| crystal | symmetry | system | measured | theory | remark | average volume per atom [Å3/atom] |
|---|---|---|---|---|---|---|
| Mg$_2$ZnHg$_3$Se$_3$Te$_3$ | Cm | - | - | hybrid DFT (HSE06) | - | 30.3 |
| AgTaPt$_2$ | Pmm2 | - | - | DFT-PBEsol | - | 15.8 |
| In$_4$AlGaN$_6$ | Pm | -1% uniaxial strain along [100] | - | DFT (r2SCAN) | - | 13.8 |
| Nb2VSi2 | P4/mbm | - | - | r2SCAN+SOC | - | 15.0 |
| Hf$_3$ZrO$_8$ | Pm | - | - | DFT (r2SCAN) | - | 10.0 |
| KLaTi2O6 | C2/m | +1% uniaxial strain along [010] | - | DFT-PBEsol | - | 16.7 |
| KNaCa$_2$Cl$_2$Br$_4$ | Amm2 | - | - | PET-OMat-S (machine-learned potential) | - | 30.6 |
| SnS2 | Fd-3m | -3.6% uniaxial strain along [001] | - | DFT (r2SCAN) | - | 23.4 |
| MnFeCoNi | I-4m2 | - | - | DFT (r2SCAN) | doubtful: it relaxed to a cell whose proportions differ from the given one's by over 8% | 11.9 |
| Pb2CGe | R3m | - | - | hybrid DFT (HSE06) | - | 24.7 |
| AgNiIn$_2$Bi$_2$ | F222 | - | - | hybrid DFT (HSE06) | - | 22.6 |
| YTeF | Cmcm | - | - | DFT-PBEsol | - | 24.0 |
| AgGaTe2 | I-42d | -1.5% biaxial strain in the (110) plane | unstrained AgGaTe2 (I-42d): volume = 29.51 Å³/atom (diffraction) | DFT (r2SCAN) | - | 30.2 |
| Li$_2$SnO$_3$ | Cmc2$_1$ | - | - | rigid-ion Morse (force field) | - | 11.9 |
| CdGeAs$_2$ | P-4m2 | - | - | DFT (r2SCAN) | - | 25.4 |
| HfCo2Ga | Fm-3m | - | - | BEEF-vdW | - | 13.8 |
| WSTe | P-3m1 | +0.8% biaxial strain in the (0001) plane | - | r2SCAN+D3(BJ) | - | 21.8 |
| Si$_4$C$_3$Ge | Pmm2 | - | - | hybrid DFT (HSE06) | - | 12.3 |
| Ta$_5$As$_2$P$_3$ | P-6m2 | - | - | DFT (LDA) | - | 15.9 |
| VNbMoP$_3$ | R3 | +1.6% biaxial strain in the (0001) plane | - | hybrid DFT (HSE06) | - | 14.5 |
| NiAgSn | I4/mmm | - | - | HSE12s | - | 17.6 |
| ScCuSTe | C2/m | - | - | DFT (r2SCAN) | - | 22.0 |
| TaZr$_3$CN$_3$ | P4mm | - | - | hybrid DFT (HSE06) | - | 11.7 |
| SrBi$_2$HfO$_6$ | R3 | at 3 GPa | - | DFT-PBEsol | - | 14.9 |
| Ta$_4$Cu | Fmmm | - | - | PET-OMAD-S (machine-learned potential) | - | 16.5 |
| V$_4$ZnAlN$_2$ | P-6m2 | - | - | TM | doubtful: the cell isn't fully relaxed | 11.5 |
| stannite Cu$_2$HgSnSe$_4$ | - | - | volume = 24.25 Å³/atom (diffraction) | DFT (LDA) | - | 23.6 |
| NiAs-type CrSe | - | - | volume = 17.97 Å³/atom (diffraction) | MACE-MPA-0 (machine-learned potential) | not the ground state | 19.1 |
| MnPtNi4 | Cmmm | - | - | DFT (r2SCAN) | - | 11.9 |
| monoclinic KLiPdO2 | C2/m, #12 | - | - | hybrid DFT (HSE06) | - | 16.2 |
| BaGa2SiN4 | I-42m | - | - | DFT-PBEsol | - | 12.8 |
| Ca$_3$GeO | Imma | - | Ca3GeO (Pm-3m): volume = 21.14 Å³/atom (diffraction) | DFT (r2SCAN) | - | 20.9 |